Simulation summary

According to PBE+D3(BJ), trigonal tellurium (P3_221) (-3% uniaxial strain along [1-100]) has a volume per atom of 32 Å³/atom. In the lab, unstrained Te (P3121) shows a volume of 34.00 Å³/atom (diffraction).
At the revPBE level, NiSbSe4 (P2/m) (+0.75% biaxial strain in the (001) plane) shows a volume per atom of 23 Å³/atom.
At the DFT (PBEsol) level, rhombohedral ordered Sr2Hg0.5Cd0.5Ge (R-3m) shows a volume per atom of 29 Å³/atom.
At the RPBE level, tetragonal Al2O2Se (I4/mmm) shows a volume per atom of 13 Å³/atom.
According to EAM (force field), rhombohedral intermetallic Fe2Pt3 (R-3m) (-0.5% biaxial strain in the (0001) plane) has a volume per atom of 13 Å³/atom.
At the DFT (PBEsol) level, trigonal CNTa4 (P31m) (-1% biaxial strain in the (0001) plane) shows a volume per atom of 13 Å³/atom.
At the DFT-LDA level, rhombohedral ordered In0.5Al0.5Sb (R3m) (at 8 GPa) shows a volume per atom of 27 Å³/atom.
At the Stillinger-Weber (force field) level, trigonal ordered ZnS0.5Te0.5 (P3m1) shows a volume per atom of 24 Å³/atom.